{"compound": "AgHg₂InS₄", "space_group": "Cm", "system": "(010) surface, 4.1 Å thin film", "method": "MS-PBEl", "VBM depth below vacuum [eV]": 5.85}
{"compound": "MoSn₄S₁₀", "space_group": "C2/m", "system": "freestanding sheet, 1-layer slab", "method": "r2SCAN meta-GGA", "net spin moment [μB/atom]": 0.13}
{"compound": "Sn2Ge11Si3", "space_group": "Pm", "system": "neutral Si-on-Ge antisite (site 5 of 11), 32-atom cell", "method": "Hartree-Fock", "calculated largest gap near E_F [eV]": 5.688, "calculated energy gap between occupied and unoccupied states [eV]": 5.688}
{"compound": "PbVAsO6", "space_group": "P312", "system": "(11-20) surface, 5.0 Å film", "method": "r2SCAN meta-GGA", "conduction band minimum below the vacuum level [eV]": 5.27}
{"compound": "LaPtGeSi", "space_group": "P21/m", "method": "r2SCAN+SOC", "N(E) within ~0.4 eV of E_F [states/eV per atom]": 0.341}
{"compound": "TiNbWO₈", "space_group": "Amm2", "system": "Ta dopant on a Nb site (TaNb), substituted fraction x = 1/4", "method": "DFT (PBEsol)", "N(E) within ~0.4 eV of E_F [states/eV per atom]": 0.461, "spin polarisation near the Fermi level [%]": -37.01, "net spin magnetisation per cell [Bohr magnetons]": 3.48, "max. atomic spin moment m_s [Bohr magnetons]": 0.286}
{"compound": "ilmenite-type magnesium titanate", "measured": "band gap = 3.7 eV (geikielite)", "method": "B1WC", "calculated largest gap near E_F [eV]": 5.105, "calculated energy gap between occupied and unoccupied states [eV]": 5.105}
{"compound": "rock-salt iron(II) oxide", "measured": "volume = 10.12 Å³/atom (298 K, diffraction)", "method": "SevenNet-l3i5 (machine-learned potential)", "volume per atom [A^3/atom]": 10.2}
{"compound": "Sr3NBi", "space_group": "Pm-3m", "measured": "optical gap = 0.89 eV (at an unstated temperature, by diffuse reflectance, on a powder)", "method": "DFT-LDA", "calculated band gap [eV]": 0.26}
{"compound": "Al2PSb", "space_group": "Pmc21", "system": "Zn substituting for Al (site 2 of 2), 1 in 16", "method": "HSE06 hybrid DFT", "remark": "doubtful: it includes the strain energy of another functional's geometry", "substitutional energy [eV]": 1.05}
{"compound": "delta-AuSn", "space_group": "P6₃/mmc", "system": "Cu dopant on an Au site (CuAu), substituted fraction x = 1/16", "method": "HSE06 hybrid DFT", "substitutional energy [eV]": 0.20}
{"compound": "In₅GaPSb₅", "space_group": "Cm", "system": "Ge dopant on an In site (GeIn) (site 1 of 5), substituted fraction x = 1/15", "method": "HSE06 hybrid DFT", "remark": "doubtful", "substitutional energy [eV]": 1.24}
{"compound": "WNi₃", "space_group": "I4/mmm", "method": "DFT (PBEsol)", "softest optical mode frequency at q = 0 (negative if unstable) [cm^-1]": 184.1}
{"compound": "Mn₂Ga", "space_group": "Fmmm", "measured": "Mn2Ga (D022, I4/mmm): saturation moment per atom = 0.47 μB", "method": "r2SCAN meta-GGA", "net spin moment [μB/atom]": 2.42}
{"compound": "VNi₂Ga", "space_group": "I4/mmm", "method": "DFT (PBEsol)", "N(E) within ~0.2 eV of E_F [states/eV per atom]": 0.914, "mean magnitude of the group velocity on the Fermi surface [10⁵ m/s]": 2.047, "Hill shear modulus [GPa]": 44.95, "modulus of elasticity (Hill average) [GPa]": 125.7, "C11 [GPa]": 313.9, "C12 [GPa]": 100.9}
{"compound": "Co₆Pd", "space_group": "I4/mmm", "system": "(100) surface, 3.8 Å thin film", "method": "r2SCAN+rVV10", "N(E) within ~0.2 eV of E_F [states/eV per atom]": 0.939, "spin polarisation near the Fermi level [%]": -68.25, "max. atomic spin moment m_s [Bohr magnetons]": 2.159}